Computed values

tetragonal ordered Si0.75Sn0.25 (P-4m2), (001) biaxial strain, ε∥ = +1.6%
functional: r2SCAN
computed largest energy gap near the Fermi level: 0.501 eV
computed E_gap (HOMO-LUMO): 0.501 eV

SiO2, (010) film, t ≈ 9 Å, outermost O atoms replaced with S
functional: HSE06
conduction band minimum below the vacuum level: 4.55 eV

monoclinic HfSnS3O (Cm)
functional: SevenNet-l3i5 (machine-learned potential)
formation energy: -1.23 eV atom⁻¹

trigonal MgHgZnTe3(11-20) surface (P3m1), thickness t = 6.7 Å
functional: PBE
computed minimum direct band gap: 1.700 eV

trigonal GeSi11 (P3m1)
functional: r2SCANh
computed largest energy gap near the Fermi level: 0.997 eV
computed E_gap (HOMO-LUMO): 0.997 eV

Bi4Sb4TeSe11 (Pm)
functional: HSE06
remark: doubtful: it includes the strain energy of another functional's geometry
formation energy referenced to the C2/m phases of BiSbTe3 and BiSbSe3: -5.386 meV atom⁻¹

cubic Mo6AlSi (Pm-3), neutral Mo-on-Al antisite defect (MoAl), 32-atom simulation cell, with respect to the elemental phases
functional: LDA
remark: doubtful: it includes the strain energy of another functional's geometry
energy of formation: 1.99 eV

monoclinic CdSnO3 (C2/m)
functional: PBEsol
atomic volume: 13.6 Å³ per atom

trigonal Al2NP (P3m1), neutral Al interstitial (Al_{i}), 36-atom simulation cell
functional: mBJ
remark: doubtful: the moment doesn't fit the electron count, so bands are partly filled on this k-mesh
computed largest energy gap near the Fermi level: 0.962 eV
computed E_gap (HOMO-LUMO): 0.000 eV

monoclinic NiCu5(110) surface (C2/m), thickness t = 9.8 Å
functional: LDA
workfunction: 4.85 eV

C15 ZrFe2 (Fd-3m)
functional: r2SCAN
DOS within ~0.4 eV of EF: 0.556 states/eV per atom
spin polarization near EF: -5.90 %
largest atomic spin magnetic moment: 2.237 Bohr magnetons
observed: ordered moment = 1.56 μB (MgCu2 type, for Fe)

AlH3 (Pnnm), Ge substituting for Al (site 2 of 2), 16.7% Ge
functional: PBEsol
a-axis length: 5.433 Å
cell length b: 7.432 Å
lattice parameter c: 5.915 Å
average nearest-neighbor distance at the 6-coordinate dopant site: 1.766 Å
relative change in volume per atom: 4.335 %

hexagonal Hf3Rh3SiGe2 (P-6)
functional: r2SCAN
atomic volume: 16.1 Å³ per atom

rhombohedral Cu3TeS3Cl (R3m), neutral Te vacancy defect (VTe), 32-atom simulation cell
functional: PBE
computed largest energy gap near the Fermi level: 0.448 eV
computed E_gap (HOMO-LUMO): 0.000 eV

rhombohedral Al4C3 (R-3m)
functional: HSE06
computed band gap: 2.19 eV
observed: band gap = 2.0 eV (approximate value)

orthorhombic Cd2HgSTe2 (Imm2)
functional: PBEsol
atomic volume: 30.8 Å³ per atom

BaPbO3 (Imma)
functional: PBEsol
atomic volume: 15.7 Å³ per atom
observed: volume = 15.44 Å³/atom (diffraction)

tetragonal WTeCrMoO12 (P4)
functional: PBEsol
atomic volume: 12.6 Å³ per atom

rhombohedral TaNbCN (R3m), neutral B at an interstitial site (B_{i}), 28-atom simulation cell, with respect to the elemental phases
functional: LDA
energy of formation: 3.71 eV

monoclinic MgAl4(001) surface (C2/m), thickness t = 12.5 Å
functional: AM05
remark: doubtful: it includes the strain energy of another functional's geometry
surface energy γ: 1.25 J/m2

trigonal ordered Cd0.5Mg0.5O (P3m1), neutral Cd vacancy defect (VCd), 36-atom simulation cell
functional: PBE
computed largest energy gap near the Fermi level: 0.964 eV
computed E_gap (HOMO-LUMO): 0.000 eV

orthorhombic FeSnAs(100) surface (Pmn2_1), thickness t = 6.0 Å
functional: PET-OMat-S (machine-learned potential)
surface energy γ: 0.93 J/m2

hcp Au (P63/mmc), (0001) surface, 12.2 Å film
functional: PBEsol
mean nearest-neighbour distance: 2.877 Å
slab thickness d between the centres of the outermost atoms: 9.640 Å
shortest interatomic distance: 2.877 Å

monoclinic GeSi2N4(010) surface (P2_1/m), thickness t = 7.4 Å
functional: PBE+D3
conduction band minimum below the vacuum level: 4.82 eV